Relaxed structures from a DFT study of interstitial Si in GaAs (F-43m)

They can include metastable forms and reference structures, such as a clean host or a free molecule. Learned potentials proposed many of the starting structures, and made any amorphous part.

A periodic cell (As27Ga27Si), relaxed in r2SCAN with forces of up to 0.27 eV/Å left:
55
Lattice="-8.502 0 8.502 0 8.502 8.502 -8.502 8.502 0" pbc="T T T"
Si -8.004 9.193 2.423
Ga -2.851 0.028 2.841
Ga -5.671 2.865 2.825
As -4.261 4.284 4.239
As -7.138 7.186 4.187
As -10.021 9.988 4.284
Ga -5.681 5.752 5.597
Ga -5.694 0.015 5.685
Ga -2.925 2.817 5.69
Ga -8.487 2.857 5.657
Ga -0.021 5.635 5.651
Ga -11.333 5.689 5.671
Ga -8.569 8.579 5.67
As -7.104 4.348 7.03
As -9.966 12.747 7.05
As -9.927 7.118 7.084
As -4.258 7.121 7.06
As -12.794 9.944 7.097
As -7.094 9.957 7.067
Ga -0.052 8.38 8.429
Ga -11.291 2.839 8.523
Ga -5.619 3.059 8.451
Ga -2.87 5.648 8.465
Ga -8.501 5.718 8.495
Ga -11.353 8.521 8.49
Ga -5.667 8.545 8.479
Ga -8.528 11.369 8.476
Ga -5.665 14.163 8.497
As -14.855 9.421 9.199
As -9.823 4.224 9.922
As -12.642 6.982 9.915
As -7.077 7.13 9.908
As -9.929 9.944 9.904
As -4.251 9.947 9.911
As -7.101 12.76 9.903
As -10.012 15.555 9.879
As -12.748 12.824 9.957
Ga -11.254 5.599 11.336
Ga -8.505 8.534 11.324
Ga -11.313 11.376 11.323
Ga -8.527 14.192 11.287
Ga -5.656 5.755 11.351
Ga -13.945 8.451 11.353
Ga -16.926 11.425 11.458
As -9.897 7.085 12.739
As -7.083 9.941 12.746
As -12.698 9.962 12.766
As -15.517 12.826 12.788
As -9.907 12.787 12.75
As -12.747 15.631 12.781
Ga -11.298 8.5 14.17
Ga -14.144 11.361 14.183
As -15.608 15.511 15.532
As -9.88 9.928 15.592
As -12.712 12.753 15.607
